DFT results

O$_{8}$Sc$_{2}$TaV (Amm2)
functional: r²SCAN
volume: 13.7 Å³ per atom

AgAl$_{2}$NiRu$_{2}$ (P4mm), P = 5 GPa
functional: r²SCAN
lattice constant a: 2.926 angstrom
unit-cell parameter c: 18.52 angstrom
mass density: 8.853 g/cm3
average nearest-neighbour interatomic distance: 2.531 angstrom
average first-shell bond length around the Ag site: 2.816 angstrom

Co$_{5}$NiRu$_{4}$ (P-6m2)
functional: MS-B86bl
density of states N(E) averaged over approximately E$_{F}$ ± 0.2 eV: 0.892 states/eV per atom
degree of spin polarisation around E$_{F}$: -14.42 %
max. atomic spin moment m$_{s}$: 1.829 μB

Au$_{3}$BiInSn (R3)
functional: PET-OMAD-S (machine-learned potential)
remark: without LO-TO splitting
highest phonon wavenumber at q = 0 (without LO–TO splitting): 154 cm^-1

Ti2NbMoSe8 (Cm)
functional: rVV10
enthalpy of formation: -0.78 eV atom⁻¹

AuPbBi (F-43m)
functional: HSE06
remark: doubtful: it includes the strain energy of another functional's geometry
energy per atom referenced to the P3m1 structure: -46.11 meV atom⁻¹

S$_{2}$Si (I4/mcm)
functional: SCAN+rVV10
optical absorption threshold at 10 per micron: 4.567 eV
R(589 nm): 13.80 %
index of refraction at 589 nm: 2.182
extinction coefficient at 589 nm: 0.000
index of refraction at 193 nm: 2.244
extinction coefficient at 193 nm: 1.347

C$_{2}$N$_{3}$Ta$_{2}$W$_{3}$ (Amm2), -1.5% equibiaxial strain in (010)
functional: r²SCAN
computed E$_{g}$: 0.00 eV

Ni3S4 (Fd-3m), at 8 GPa
functional: LAK
density of states N(E) averaged over approximately E$_{F}$ ± 0.4 eV: 0.545 states/eV per atom

CaLaZn (I4mm)
functional: RPA@r²SCAN
remark: doubtful: it includes the strain energy of another functional's geometry
enthalpy of formation: -0.13 eV atom⁻¹

O$_{2}$Se (Pmc2$_{1}$), +2% equibiaxial strain in (010)
functional: r²SCAN+D3(BJ)
hole effective mass (harmonic mean over directions): 2.283 mₑ
median photon energy of the optical transitions: 7.200 eV
ΔE vs. the undeformed cell: 2.271 meV atom⁻¹
average of the two in-plane principal stresses (tension taken as positive): 1.534 GPa

O$_{2}$Sb$_{2}$Se$_{3}$Sr$_{2}$ (C2/m)
functional: HSE06
computed minimum direct band gap: 1.278 eV
observed: O2Sb2Se3Sr2 (P21/c): optical gap 1.72 eV (at an unstated temperature, by diffuse reflectance, on a powder)